At the PBE level, GaNi8 [I4/mmm] shows a bulk modulus of 192 GPa. At the r2SCAN+rVV10 level, BiPbK [P63mc] shows a bulk modulus of 21 GPa. According to PBE, CuO [P42/mmc] has a bulk modulus of 144 GPa. At the r²SCAN level, Th4Pa3Ru3 [Pnma] shows a bulk modulus of 91 GPa. According to r²SCAN, In2S3 [R-3c] has a bulk modulus of 83 GPa. Measurements on In2S3 (I41/amd) find a bulk modulus of 57 GPa (powder, 300 K, synchrotron X-ray diffraction in a diamond anvil cell). At the r²SCAN level, Al4NiY2Ge2 [I4/mmm] shows a bulk modulus of 97 GPa. According to PBE, AuMg3 [P63/mmc] has a bulk modulus of 58 GPa. At the r2SCAN+rVV10 level, Hg2O [C2/c] shows a bulk modulus of 51 GPa. According to PBE, CuNi4B4 [Immm] has a bulk modulus of 220 GPa. At the PBE level, SnCoLa [Pnma] shows a bulk modulus of 66 GPa. At the r²SCAN level, Cd2Ba2I [P-6m2] shows a bulk modulus of 23 GPa. At the r2SCAN+rVV10 level, PbCdPo2 [R-3m] shows a bulk modulus of 47 GPa. According to r²SCAN, NpNaO4 [C2/m] has a bulk modulus of 53 GPa. According to r²SCAN, LaRh6Si4 [P-6m2] has a bulk modulus of 211 GPa. According to r²SCAN, CoTa2ZrB6 [Amm2] has a bulk modulus of 269 GPa. At the r2SCAN+rVV10 level, Au2CaO4 [I41/a] shows a bulk modulus of 121 GPa. At the r²SCAN level, RhPd [P63/mmc] (no spin) shows a bulk modulus of 232 GPa. Measurements on Rh0.5Pd0.5 (fcc solid solution, Fm-3m) find a bulk modulus of 223 GPa (300 K, synchrotron XRD in diamond anvil cell). According to r²SCAN, Hf2LuB6 [P6/mmm] has a bulk modulus of 230 GPa. At the r2SCAN+rVV10 level, HgNa2O2 [I4/mmm] shows a bulk modulus of 54 GPa. According to PBE, CrTbO4 [I41/amd] has a bulk modulus of 125 GPa. At the PBE level, FeRu3Ir4 [Cmmm] (no spin) shows a bulk modulus of 328 GPa. According to r²SCAN, FeMnB [P4/mbm] has a bulk modulus of 171 GPa. According to r2SCAN+rVV10, NaBr·H2O [Pmma] has a bulk modulus of 22 GPa. According to r²SCAN, Y2CBr [P63/mmc] has a bulk modulus of 76 GPa.